strontium lanthanum iridium germanide (SrLaIr$_{4}$Ge$_{4}$) [Cmmm] | HISS | mean atomic volume 18 Å^3/atom
Sn5SSe3Te [R3m] | PET-OMAD-S (machine-learned potential) | mean atomic volume 27 Å^3/atom
CrWCu2Al2 [P4mm] | PBEsol | mean atomic volume 13 Å^3/atom
Sr-Tl compound SrTl [Pm-3m] | LDA | mean atomic volume 31 Å^3/atom; vs experiment: volume = 32.92 Å³/atom (diffraction)
Mn-Fe-Co-Ni compound Mn$_{3}$FeCo$_{2}$Ni$_{2}$ [C222] | MEAM (force field) | mean atomic volume 12 Å^3/atom
ordered ZnSe$_{0.5}$Te$_{0.5}$ [P-4m2] | PBEsol | mean atomic volume 25 Å^3/atom
cadmium mercury zinc selenide (CdHgZn$_{2}$Se$_{4}$) [Cm] | HSE06 | mean atomic volume 26 Å^3/atom
AuLiIn2O4 [P-6m2], at 4 GPa | r2SCAN | mean atomic volume 14 Å^3/atom
Hf-Ni compound HfNi$_{5}$ [Cmmm], -3% isotropic strain within the (100) plane | PET-OMAD-S (machine-learned potential) | mean atomic volume 11 Å^3/atom
beta-Cu2HgI4 [I-42m] | PBEsol | mean atomic volume 32 Å^3/atom; vs experiment: volume = 32.45 Å³/atom (diffraction)
Al$_{2}$As$_{4}$Ga$_{2}$InP [Cm] | HSE06 | mean atomic volume 23 Å^3/atom
potassium yttrium bismuth sulfide (K$_{2}$YBiS$_{4}$) [P2/m], +0.75% [100] uniaxial strain | r2SCAN | mean atomic volume 27 Å^3/atom
W-Ag-Cu compound WAg$_{2}$Cu [Pmmm] | r2SCAN | mean atomic volume 15 Å^3/atom
Al$_{2}$AsBi$_{4}$Ga$_{3}$ [Imm2] | PET-OMat-S (machine-learned potential) | mean atomic volume 32 Å^3/atom
In6WO12 [R-3] | HSEsol | mean atomic volume 12 Å^3/atom; vs experiment: volume = 12.19 Å³/atom (diffraction)
ordered AlP$_{0.5}$Sb$_{0.5}$ [Pmc2$_{1}$] | r²SCAN+D3(BJ) | mean atomic volume 24 Å^3/atom
Co-Cu-Al compound Co$_{2}$CuAl [I4/mmm] | EAM (force field) | mean atomic volume 13 Å^3/atom
niobium monoxide [Pm-3m], +0.5% [111] uniaxial strain | r2SCAN | mean atomic volume 13 Å^3/atom; vs experiment: unstrained NbO (Pm-3m): volume = 12.44 Å³/atom (diffraction)
Na2MgH4 [I4/mmm] | r2SCAN | mean atomic volume 12 Å^3/atom
calcium ruthenium hydride (Ca$_{2}$RuH$_{6}$) [Fm-3m] | r2SCAN | mean atomic volume 10 Å^3/atom
AuBr$_{2}$Cl$_{4}$Fr$_{2}$Sc [I4/mmm] | r2SCAN | mean atomic volume 33 Å^3/atom
VW [Fd-3m] | HSE06 | mean atomic volume 14 Å^3/atom
Ta-In compound Ta$_{3}$In [P4/mmm], +1.6% [001] uniaxial strain | rMS-RPBEl | mean atomic volume 19 Å^3/atom
Co-Pt compound CoPt$_{3}$ [C2/m] | PET-OMat-S (machine-learned potential) | mean atomic volume 15 Å^3/atom; vs experiment: CoPt3 (Pm-3m): volume = 14.06 Å³/atom (diffraction)